Simulation summary

When ZnCr2O4 (Fd-3m) is measured, the volume is 10.32 Å³/atom (298 K, diffraction). With LAK, we obtain for ZnCr2O4 (Fd-3m) a volume of 10.6 Å3/atom.